DFT results

cesium iron oxide (Cs4FeO3) (space group #2), neutral native O interstitial (O_{i}), 32 atoms per supercell / GW (G0W0 from r²SCAN) (remark: doubtful) / theoretical widest gap near the Fermi level: 1.586 eV
ordered In0.25Ga0.75As0.5Sb0.5 (space group #5), substitutional Ti impurity at the In site (Ti_{In}), 1/4 substitution / HSE06 / theoretical widest gap near the Fermi level: 0.991 eV / theoretical gap between filled and empty levels: 0.991 eV / net spin moment of the cell: 1 μB / largest spin moment on one atom: 0.918 μB
Ca2LuO6Sb (space group #148) / HSE06 / theoretical widest gap near the Fermi level: 5.570 eV / theoretical gap between filled and empty levels: 5.570 eV
yttrium indium aluminum nitride (YInAl2N4) (space group #82), neutral In vacancy defect (Vac_{In}), 40 atoms per supercell / HSE06 / theoretical widest gap near the Fermi level: 0.964 eV / theoretical gap between filled and empty levels: 0.539 eV / net spin moment of the cell: 3 μB / largest spin moment on one atom: 0.445 μB
β-GaSe, substitutional Co impurity at the Se site (Co_{Se}), 1/16 substitution / HSE06+D3(BJ) (remark: doubtful: the moment doesn't fit the electron count, so bands are partly filled on this k-mesh) / theoretical widest gap near the Fermi level: 0.539 eV / theoretical gap between filled and empty levels: 0.000 eV / net spin moment of the cell: 1.5 μB / largest spin moment on one atom: 1.909 μB [measured: undoped GaSe (P63/mmc): band gap 2.0 eV]
ordered Ba0.5Sr0.5SnSe2 (space group #10), substitutional Bi impurity at the Sn site (Bi_{Sn}) (site 1 of 2), 1/8 substitution / WC / theoretical widest gap near the Fermi level: 0.699 eV / theoretical gap between filled and empty levels: 0.000 eV
orthorhombic BeSiN2 (space group Pna21), Pd substituting for Si, 1 in 16 / LDA / theoretical widest gap near the Fermi level: 3.681 eV / theoretical gap between filled and empty levels: 0.190 eV
In2Ga5P2As5 (space group Imm2), neutral P-on-As antisite (site 4 of 5), 28-atom cell / HSE06 / theoretical widest gap near the Fermi level: 1.211 eV / theoretical gap between filled and empty levels: 1.211 eV
BrIPb (space group #166) / DD-RSH-CAM / theoretical widest gap near the Fermi level: 3.349 eV / theoretical gap between filled and empty levels: 3.349 eV
ordered Zr0.5Ti0.5GeO4 (space group #3), neutral O vacancy defect (Vac_{O}) (next to 1 Ge and 1 Ti), 24 atoms per supercell / LDA / theoretical widest gap near the Fermi level: 1.265 eV / theoretical gap between filled and empty levels: 1.265 eV
ordered W0.5Mo0.5SSe (space group #156), substitutional As impurity at the Se site (As_{Se}) (next to 3 Mo), 1/8 substitution / HSE06+D3(BJ) / theoretical widest gap near the Fermi level: 0.939 eV / theoretical gap between filled and empty levels: 0.000 eV [measured: W0.5Mo0.5SSe (alloy, P63/mmc): optical gap 1.74 eV (nanostructure, UV-Vis absorbance)]
AlB6N4P3 (space group #160) / HSE06 / theoretical widest gap near the Fermi level: 0.616 eV / theoretical gap between filled and empty levels: 0.616 eV
rubidium silver oxide (RbAgO2) (space group #15), substitutional Se impurity at the O site (Se_{O}), 1/16 substitution / HSE06 / theoretical widest gap near the Fermi level: 2.491 eV / theoretical gap between filled and empty levels: 2.491 eV
2H-CuO2Y, substitutional Ba impurity at the Y site (Ba_{Y}), 1/8 substitution / r²SCAN+SOC / theoretical widest gap near the Fermi level: 2.920 eV / theoretical gap between filled and empty levels: 0.000 eV [measured: undoped CuO2Y (phase not stated): optical gap 3.5 eV]
lithium silver gallium sulfide (LiAgGa2S4) (space group #82) / DD-RSH-CAM / theoretical widest gap near the Fermi level: 3.737 eV / theoretical gap between filled and empty levels: 3.737 eV
monoclinic Y2O3 (space group C2/m) / HSE06 / theoretical widest gap near the Fermi level: 5.664 eV / theoretical gap between filled and empty levels: 5.664 eV [measured: Y2O3 (Ia-3): band gap 5.6 eV (approximate value)]
magnesium vanadium oxide (Mg3VO4) (space group #65) / HSE06 / theoretical widest gap near the Fermi level: 3.182 eV / theoretical gap between filled and empty levels: 3.182 eV / largest spin moment on one atom: 2.355 μB
BaYAgSSe2 (space group Cmcm) / HSE06 / theoretical widest gap near the Fermi level: 2.199 eV / theoretical gap between filled and empty levels: 2.199 eV
GaBNP, sheet / HSE06 / theoretical widest gap near the Fermi level: 2.231 eV / theoretical gap between filled and empty levels: 2.231 eV
BrLuS (space group #59), substitutional Se impurity at the S site (Se_{S}), 1/8 substitution / HISS / theoretical widest gap near the Fermi level: 4.153 eV / theoretical gap between filled and empty levels: 4.153 eV
MgAg2GeSe4 (space group I-4), Zn substituting for Ag (site 2 of 2), 1 in 8 / HSE06 / theoretical widest gap near the Fermi level: 1.152 eV / theoretical gap between filled and empty levels: 0.000 eV
rubidium silver fluoride (RbAgF2) (space group #166), neutral Rb on the Ag site (Rb_{Ag}), 28 atoms per supercell / rMS-RPBEl / theoretical widest gap near the Fermi level: 3.208 eV / theoretical gap between filled and empty levels: 3.208 eV
ordered Cs0.5K1.5CuP (space group #6) / r2SCAN / theoretical widest gap near the Fermi level: 1.134 eV / theoretical gap between filled and empty levels: 1.134 eV
CsF7HI (space group #2), substitutional Tl impurity at the Cs site (Tl_{Cs}), 1/4 substitution / DD-r²SCANH / theoretical widest gap near the Fermi level: 9.255 eV / theoretical gap between filled and empty levels: 9.255 eV
magnesium lead selenide (MgPb4Se5) (space group #12), neutral Se vacancy defect (Vac_{Se}) (site 3 of 3), 30 atoms per supercell / LAK / theoretical widest gap near the Fermi level: 0.544 eV / theoretical gap between filled and empty levels: 0.440 eV
Zn8SSe7 (space group P1) / HSE06 / theoretical widest gap near the Fermi level: 2.544 eV / theoretical gap between filled and empty levels: 2.544 eV
Ag3C6CdN6Rb (space group #149), neutral N vacancy defect (Vac_{N}), 34 atoms per supercell / DD-RSH-CAM (remark: doubtful) / theoretical widest gap near the Fermi level: 3.659 eV
gallium aluminum arsenide (Ga3Al4As7) (space group #44), neutral As on the Al site (As_{Al}) (site 1 of 2), 28 atoms per supercell / HSE12 / theoretical widest gap near the Fermi level: 0.797 eV / theoretical gap between filled and empty levels: 0.797 eV
scandium aluminum niobium oxide (ScAlNb2O8) (space group #8), neutral O vacancy defect (Vac_{O}) (site 3 of 8), 36 atoms per supercell / r2SCAN / theoretical widest gap near the Fermi level: 3.070 eV / theoretical gap between filled and empty levels: 0.429 eV
ordered Mg0.375Cd0.375Zn0.25O (space group #38), neutral Mg on the Cd site (Mg_{Cd}) (site 2 of 2), 32 atoms per supercell / HSE06 / theoretical widest gap near the Fermi level: 2.145 eV / theoretical gap between filled and empty levels: 2.145 eV
ordered LaTa0.5Nb0.5O4 (space group #3), substitutional P impurity at the O site (P_{O}) (site 1 of 4), 12.5% P doping / DD-r²SCANH / theoretical widest gap near the Fermi level: 2.225 eV / theoretical gap between filled and empty levels: 2.225 eV / net spin moment of the cell: 1 μB / largest spin moment on one atom: 0.316 μB
In5AlP4Sb2 (space group Pmm2), neutral Sb-on-In antisite (next to 3 P and 1 Sb), 24-atom cell / DD-PBE0 (remark: doubtful: the step to a band edge, which was taken from another method's bands, may not hold here) / theoretical widest gap near the Fermi level: 0.319 eV / theoretical gap between filled and empty levels: 0.319 eV